Task: estimate the r²SCAN result for the cobalt germanide Co5Ge (C2/m).
Answer: modulus of elasticity in shear 72 GPa and Young's modulus E 194 GPa

Q: What does BEEF-vdW, on RPBE's structures give for a (100) slab of Ge3Ru2O10 (Cmmm) (slab: large)?
A: The adsorption energy ΔE_ads of OH calculated with the BEEF-vdW functional is 0.69 eV.

Q: What does r²SCAN give for Zn8FeGa3O9N3 (P1)?
A: The modulus of elasticity in shear is 53 GPa and the Young's modulus E is 142 GPa.

Task: estimate the r²SCAN result for LiSr3AlAs2Se2 (P2/m).
Answer: bulk modulus B 48 GPa

Q: What does r2SCAN+rVV10 give for the (10-14) surface of KLiAgSbS4 (P31)?
A: The γ_surf is 0.43 J m-2.

Task: estimate the r²SCAN result for Ta18W12TlIn5 intermetallic (Pmm2).
Answer: mean atomic volume 18.8 Å3/atom

Q: What does r²SCAN give for CaZn2N2 (P-3m1)?
A: The modulus of elasticity in shear is 90 GPa and the Young's modulus E is 221 GPa.

Q: What does r²SCAN give for a (122) slab of iridium platinum silicide IrPt3Si2 (Pmn21)?
A: The γ_surf is 1.99 J m-2.

Task: estimate the r²SCAN result for a (111) slab of niobium aluminum carbide Nb3Al2C (P4132).
Answer: γ_surf 2.49 J m-2

Q: What does r²SCAN give for FeSn3 intermetallic (Cmce)?
A: The mean atomic volume is 22.8 Å3/atom.

Task: estimate the r2SCAN+rVV10 result for Hg4CdTe5 (P21).
Answer: modulus of elasticity in shear 8 GPa and Young's modulus E 21 GPa
Measurements on Hg0.8Cd0.2Te (alloy, F-43m) find a Young's modulus of 48.1 GPa (single crystal, (111) face, Bridgman-grown).

Q: What does r²SCAN give for a (100) slab of LiSiBO4 (I-4)?
A: The ionization potential is 7.77 eV.

Q: What does r²SCAN give for TbAl2Si2 (P-3m1) (remark: 4f levels left out)?
A: The calculated VBM–CBM gap is 0.00 eV.

Task: estimate the r²SCAN result for a (11-1) slab of LiSr15(O2)16 (Cm).
Answer: γ_surf 0.57 J m-2

Q: What does r²SCAN give for MnN (manganese mononitride) (P63/mmc)?
A: The bulk modulus B is 186 GPa.
As measured, MnN (I4/mmm) has a bulk modulus of 173 GPa (powder, X-ray diffraction in a diamond anvil cell).

Task: estimate the r²SCAN result for the lutetium chromium oxide Lu2CrO6 (Pc).
Answer: net spin moment 0.00 μB per atom

Task: estimate the HSE06 result for AlCrV2O6 (R3).
Answer: mean atomic volume 9.6 Å3/atom

Q: What does r2SCAN+U give for the nickel rhodium oxide Ni7Rh2O10 (P-1)?
A: The maximum local moment m_max is 1.67 Bohr magnetons, the saturation magnetic polarisation Js is 0.13 T and the FM stabilisation energy against the most favourable competing order is -70 meV per magnetic atom.

Task: estimate the r²SCAN result for OsIr intermetallic (R-3m).
Answer: bulk modulus B 404 GPa

Task: estimate the r²SCAN result for Fe6Al7 intermetallic (R-3m).
Answer: spin polarization P of the electric current (P < 0 for minority spin) 0.00 %, ħω_p (minimum over directions) 0.93 eV, ħω_p (largest principal component) 1.00 eV, ρ × λ 78.6 10⁻¹⁶ Ω m², best-axis ρλ product 74.3 10⁻¹⁶ Ω m² and (ρλ)_max (worst axis) 88.8 10⁻¹⁶ Ω m²

Task: estimate the HSEsol result for the scandium aluminum nitride ScAl4N5 (R3m).
Answer: ΔHf -1.63 eV per atom

Q: What does HSE06 give for CaGa2O4 (calcium gallate) (P21/c)?
A: The calculated VBM–CBM gap is 4.88 eV.

Q: What does r2SCAN, with faces that a learned potential relaxed and DFT didn't give for Co2AlSi (Fm-3m)?
A: The formation energy of a 5 nm nanoparticle from MLIP-relaxed slabs (no DFT relaxation) is -0.350 eV per atom.

Task: estimate the r²SCAN result for CuZn2InO4 (P-3m1).
Answer: modulus of elasticity in shear 41 GPa and Young's modulus E 112 GPa